Calculated properties

[r2SCAN meta-GGA] MgCd5S3Se3 in P3m1 (remark: doubtful: it includes the strain energy of another functional's geometry): formation energy = -0.89 eV per atom
[SevenNet-0 (machine-learned potential)] FeNi₃ in Pmmm, #47: formation energy = -0.04 eV per atom
[GW (G0W0 from LDA)] HfO2 in P42/nmc: computed lowest direct bandgap = 6.685 eV [measured: HfO2 (phase not stated): smallest direct gap 5.9 eV]
[DFT (PBEsol)] wurtzite magnesium oxide in P6₃mc, #186, on the lattice of ZnO: bulk modulus B = 124 GPa [measured: unstrained MgO (Fm-3m): bulk modulus 162.2 GPa (298 K, isothermal)]
[PW91] InRu in Pm3̄m, #221: density of states N(E) averaged over approximately EF ± 0.2 eV = 1.139 states/eV per atom, mean carrier speed at the Fermi energy = 3.692 10⁵ m/s
[DFT (PBEsol)] ordered Sn₀.₂₅Ge₀.₂₅Si₀.₅O₂ in Cmmm, #65, at 20 GPa: a-axis lattice constant = 5.998 Å, cell parameter along the b axis = 6.124 Å, lattice parameter c = 5.663 Å, theoretical density = 5.995 g cm⁻³, average nearest-neighbor distance = 1.783 Å, distance from oxygen to the closest atom in its first coordination shell = 1.728 Å
[AM05] MnGa₆ in Cmcm, #63: density of states N(E) averaged over approximately EF ± 0.4 eV = 0.339 states/eV per atom
[PBE+U] Sr2TiMnO6 in P4/mmm, at 8 GPa (remark: not the ground state): largest atomic spin magnetic moment = 2.904 μB
[BLYP] Sr₂NbSnO₆ in P4/mmm, #123: computed E_gap = 0.00 eV
[PET-OMAD-S (machine-learned potential)] LiNbO3 in R-3c, at 16 GPa: average volume per atom = 9.7 A^3/atom [measured: LiNbO3 (R-3c) at ambient pressure: volume 10.29 Å³/atom (diffraction)]
[DFT (PBE)] ordered W₀.₇₅Mo₀.₂₅S₂ in P6̄m2, #187, on the lattice of W3MoSe8: computed lowest direct bandgap = 0.976 eV [measured: W0.75Mo0.25S2 (alloy, P63/mmc): optical gap 1.9 eV (1 layer, reflectance contrast at room temperature)]
[DFT (PBE)] ordered Sc₀.₂₅Al₀.₇₅N in Pm3̄m, #221, +3% uniaxial strain along [110], other dimensions held: strain energy = 12.56 meV per atom, uniaxial stress (+ tensile, − compressive) = 13.85 GPa